Simulation summary

[r²SCAN] Cr1 O1 Se2 Y1 [No. 12] (remark: the magnetic order is undecided): magnetic moment = 0.00 μB/atom
[r²SCAN] Fe2 Li3 Mn4 O12 [No. 2]: volumetric mass density = 4.31 g/cm3, signed distance to the hull of all other phases (positive above) = 21 meV/atom, cohesive energy (E_coh) = 4.95 eV per atom
[HSE] Al1 S1 [No. 166]: computed E_g^dir = 3.31 eV
[r²SCAN+U] O3 V2 [No. 73]: formation energy per atom = -2.52 eV per atom [experiment: O3 V2 (R-3c): formation enthalpy -1219 kJ/mol, or -2.526 eV/atom (298 K, Kubaschewski thermochemical tables)]
[r²SCAN] Nb1 Ni2 (100) surface [No. 227]: WF = 4.26 eV
[r²SCAN+rVV10] Bi24 Sb7 Te48 Zr1 [No. 8]: volume = 35.2 Å^3/atom
[GLLB-SC] Sr2B2O5 [P21/c]: computed ΔE_g (smallest vertical gap minus band gap, GLLB-SC) = 0.00 eV
[r²SCAN, against HSE06's band edges] Ge1 Si1 Sn2 [No. 122], interstitial hydrogen atom: donor energy level below the bottom of the conduction band = 0.22 eV, deepest defect energy level (above the VBM or below the CBM, whichever is closer) = 0.22 eV, acceptor ionisation energy (E_A − E_V) = 0.37 eV, E_f(H_i⁺, E_F = E_VBM) = 1.56 eV
[r²SCAN] ThCr2Si2-type CeNi2As2: magnetic moment = 0.00 μB/atom
[r²SCAN+rVV10] Ag1 Te1 Tl1 (301) surface [No. 62] (remark: perhaps lowered by a distortion): surface formation energy = 0.42 J m⁻²
[r²SCAN] Bi2 Mg6 N1 P1 [No. 225]: incompressibility = 65 GPa
[HSE] Mg3ZnO4 [P-43m]: computed E_g^dir = 4.45 eV
[r²SCAN] B2 Ce1 Ru3 (10-10) surface [No. 191]: surface formation energy = 2.29 J m⁻²
[r²SCAN] As7 C8 Ga1 Ta16 [No. 187]: magnetic moment = 0.00 μB/atom
[r²SCAN] 6H-perovskite LiBa3Ir2O9: formation energy per atom = -2.01 eV per atom
[GGA-PBEsol] CdP4 [P21/c]: surface energy weighted by Wulff facet area fractions = 0.60 J m⁻², proportion of the equilibrium particle surface occupied by the dominant facet type = 25 %, flatness of the equilibrium crystal habit = 1.42, elongation of the Wulff shape = 1.03, particle sphericity from the Wulff construction = 0.93, formation energy of a 5 nm nanoparticle = 0.014 eV per atom
[HSE] β-Si3N4: computed band gap = 5.78 eV [experiment: Si3N4 (amorphous): band gap 5.0 eV (stoichiometric)]
[G0W0 from r²SCAN (with r²SCAN's spin-orbit coupling added)] Tl2Cd5Se8 [I-4m2]: computed G0W0+SOC direct band gap = 1.14 eV, computed difference between the direct and fundamental band gaps (G0W0+SOC) = 0.00 eV
[optB86b-vdW] O1 Sn1 [No. 64]: elongation of the Wulff shape = 1.03, flatness of the equilibrium crystal habit = 1.55, proportion of the equilibrium particle surface occupied by the dominant facet type = 38 %, surface energy weighted by Wulff facet area fractions = 0.29 J m⁻², formation energy of a 5 nm nanoparticle = -1.247 eV per atom, particle sphericity from the Wulff construction = 0.87
[r²SCAN] Pt2Cu13 [P-1], (113) surface: surface formation energy = 1.55 J m⁻²
[r²SCAN] Li1 O2 Ta1 [No. 194], interstitial nitrogen atom: ΔV_rel(N_i) = 16.9 Å^3, change in total magnetization of the cell upon insertion of one N atom = 0.00 μB
[r²SCAN] Ba3O [R-3]: maximum local moment m_max = 0.06 μB, magnetic polarization J = 0.08 T, absolute spin polarisation at the Fermi level = 52 %
[r²SCAN, with HSE06's ε∞] alpha-Gd2Mo3O12: ε_s = 12.0 [experiment: Gd2Mo3O12 (Pba2): static permittivity 9.5 (298 K, clamped, at 1 kHz)]
[r²SCAN+rVV10] YMg4Rh [Pmma]: incompressibility = 55 GPa
[r²SCAN] GdBiO3 [R-3]: magnetic moment = 0.00 μB/atom
[r²SCAN] Ra2AgScO4 [P4/mmm]: formation energy per atom = -2.63 eV per atom
[HSE06+D3] Cd2 Hg2 Mg1 Te5 [No. 119]: volume = 33.2 Å^3/atom
[the study of adsorption in HSE06 (starting from r²SCAN's structures)] VO(PO4) [P4/nmm], (001) surface: CO adsorption energy (HSE06) = -0.17 eV
[r²SCAN] delta′-NbN (10-11) surface [No. 194]: WF = 3.72 eV [experiment: NbN (phase not stated): work function 3.92 eV]
[r²SCAN+rVV10] CaGeN2 [I-42d]: formation energy per atom = -0.87 eV per atom
[r²SCAN] Al3 In1 P4 [No. 215]: formation energy per atom = -0.64 eV per atom
[r²SCAN+rVV10] Zr2InC MAX phase (0001) surface [No. 194]: surface formation energy = 1.93 J m⁻²